Formula	Space group	System	Method	Result	experimental value
AlOBr	Pmmn	-	DD-r2SCANH with spin-orbit coupling	excess of the least direct gap over the band gap by DD-r2SCANH 0.24 eV	-
Nd₂Te₅	Cmcm, No. 63	-	r2SCAN+rVV10	volume 31.1 Å³ per atom	volume 30.62 Å³/atom (diffraction)
(2 1 1) PtBa₂ surface	Fm3̄m, No. 225	-	PBE	surface energy 0.42 J/m²	-
Sc2Ru	I4/mmm	(001) surface	PBE	work function 3.18 eV	-
germanium doped with 10^20.5 gallium atoms/cm³ and 10^20.15 antimony atoms/cm³ at a growth temperature of 900 °C	-	-	VASP (PBEsol)	acceptor level 0.00790 eV; log10 of the solubility per cm³ 21.02	-
MgHg	Pm-3m	-	r²SCAN	energy of formation -0.23 eV per atom	formation enthalpy -56.3 kJ/mol for MgHg (298 K, Knudsen effusion mass spectrometry)
SnCuRh	P6₃/mmc, No. 194	-	r²SCAN	net moment 0.00 μB per atom	-
Ge in the Si(001) surface at a strain of −4% and Te chemical potential Δμ = −0.56 eV	-	-	our DFT code (LDA)	surface energy 1.02 J/m²; clearing potential -0.898 eV; distance to a phase boundary 0.34 eV; segregation energy -0.235 eV	-